Simulation summary

LaBiO3 in P21/c by r2SCAN → density 7.69 g cm⁻³
tetragonal NbAu₄ in #139 by r2SCAN → CIE 1976 lightness 80, color coordinate a* 5, b* coordinate in CIELAB colour space 9, chroma in the CIE L*a*b* colour space 10
triclinic CaFeP₂O₇ in #2 by r2SCAN+U → antiferromagnetic transition temperature 7.3 K, mean-field ordering temperature 12 K, Weiss constant θ -3.6 K, total magnon bandwidth W_mag 2.0 meV, fastest spin-wave speed 0.72 km s⁻¹, magnon velocity (minimum) 0.32 km s⁻¹
ScTaVO6 in P42nm by HSE06 → computed band-gap energy 2.78 eV
cubic Laves phase HfCo₂ by r2SCAN → average spin moment per Co atom including induced moments 1.02 Bohr magnetons
cubic MnNiRuSn in #216 by r2SCAN + spin-orbit coupling → spin magnetization μ₀M 1.01 T; vs observed: MnNiRuSn (alloy, L2_1-type with Ni/Ru disorder on 4c/4d, Fm-3m): saturation moment per atom = 0.4425 μB (3 K, SQUID magnetisation)
CrSbTe3 in Pnma by r2SCAN+rVV10 → occupied Te 5s band centre relative to the VBM -11.16 eV, Te 5p orbital occupancy per atom 4.4, occupied Te 5p band centre relative to the VBM -2.74 eV
monoclinic Na₂(OH)I in #11 by HSE06 → computed band-gap energy 3.87 eV
triclinic C₂₆H₁₆CuN₄O₄ in #2 by r2SCAN+rVV10 → energy above hull (E_hull) 253 meV atom⁻¹, cohesive energy 5.43 eV/atom, density 1.62 g cm⁻³
cubic Zn₁₃Al₁₆ in #217 by r2SCAN → V/N 15.9 Å³ per atom
La2PdPt3Ge4 in P-4m2 by r2SCAN → Im ε_inter at ħω = 3 eV 7.8, Im ε_inter at ħω = 5 eV 8.1
monoclinic Zr₅TiIr₆ in #12 by r2SCAN → ρλ along the worst axis 47.3 ×10⁻¹⁶ Ω m²